Computed values

Task: estimate the rVV10 result for Al3Cr4Hf [P4/mmm, No. 123].
Answer: elastic constant C13 92.07 GPa, elastic constant C33 201.8 GPa, elastic constant C44 110.6 GPa, maximum atom-resolved spin moment 2.465 μB, MAE per atom (> 0 for easy axis) 0.227 meV per atom and magnetocrystalline anisotropy constant K (K > 0 for an easy axis) 2.443 MJ/m³

Q: What does vdW-DF2 give for Ni2ZrMg [P4/mmm, No. 123] (P4/mmm configuration, 67% heteroatomic pairs) (remark: doubtful: it includes the strain energy of another functional's geometry)?
A: The energy relative to the ordered Fm-3m structure is 73.76 meV per atom.

Q: What does DFT-PBEsol give for TiTa2Si3C6 [P3m1, No. 156] (remark: doubtful: the average over energy may be far from the value at the Fermi level itself, and can even change the other way)?
A: The DOS within ~0.4 eV of EF is 0.310 states/eV per atom.

Q: What does r2SCAN+rVV10 give for Nb2O5 [P-1, No. 2] (8 GPa)?
A: The mh* (harmonic average over directions) is 1.076 mₑ.

Task: estimate the DFT-PBEsol result for IrAg2Br6 [Fm-3m, No. 225] (lattice parameters set to K2IrBr6 values).
Answer: DOS within ~0.2 eV of EF 0.756 states/eV per atom

Task: estimate the DFT-PBEsol result for Ni3N [P6_322, No. 182] (uniaxial [1-100] strain of -0.5%).
Answer: volume 9.5 Å^3/atom

Task: estimate the MACE-MPA-0 (machine-learned potential) result for Ba3ZrTi2O9 [Pmm2] (+3% biaxial strain in the (010) plane).
Answer: elastic strain energy 14.97 meV per atom and mean in-plane stress (negative in compression) 5.202 GPa

Task: estimate the hybrid DFT (HSE06) result for Al3Pt2U [P6/mmm, No. 191] (remark: not the ground state; doubtful; without LO-TO splitting).
Answer: ω_max(Γ) 449 cm-1

Task: estimate the PET-OMat-S (machine-learned potential) result for AuZr4C2As [P-6m2, No. 187].
Answer: isotropic shear modulus μ (Hill approximation) 66.88 GPa, E_VRH 174.3 GPa, elastic constant C11 232.3 GPa, elastic constant C12 91.80 GPa, elastic constant C13 110.2 GPa and elastic constant C33 239.8 GPa

Task: estimate the PET-OMat-S (machine-learned potential) result for GeSn11 [P31m, No. 157].
Answer: volume 35.7 Å^3/atom

Q: What does DFT-PBEsol give for CoNa2S2 [Ibam, No. 72]?
A: The longitudinal acoustic velocity (polycrystalline average) is 4.604 km/s, the polycrystalline transverse sound velocity is 2.433 km/s and the Debye temperature from elastic constants is 302.1 K.

In experiments on UPb3 (Pm-3m), the volume is 27.36 Å³/atom (diffraction).
Task: estimate the SevenNet-0 (machine-learned potential) result for AuCu3-type UPb3 [Pm-3m].
Answer: volume 28.4 Å^3/atom

Task: estimate the DFT-PBEsol result for BaTeF6 [C2, No. 5].
Answer: enthalpy of formation -2.82 eV atom⁻¹

Q: What does hybrid DFT (HSE06) give for AgLiSc2S4 [Ima2, No. 46] (lattice parameters set to Sc2LiAgSe4 values)?
A: The electron band mass is 0.73 mₑ.

In experiments on unstrained SnTi2 (P63/mmc), a = 4.653, c = 5.7 Å (diffraction).
Task: estimate the DFT (r2SCAN) result for SnTi2 [P6_3/mmc, No. 194] (under biaxial strain of +1.2% in the (10-10) plane).
Answer: lattice constant c 5.689 Å, ρ 6.436 g cm⁻³, average nearest-neighbor distance 2.767 Å, smallest first-neighbour distance of tin 2.728 Å, longest Sn–X distance (X = first-shell neighbor) 3.097 Å and strain perpendicular to the (10-10) plane -0.783 %

When InS (Pnnm) at ambient pressure is measured, the volume is 23.29 Å³/atom (diffraction).
Q: What does PET-OMAD-S+D3(BJ) (machine-learned potential) give for InS [P6_3/mmc, No. 194] (8 GPa)?
A: The volume is 21.5 Å^3/atom.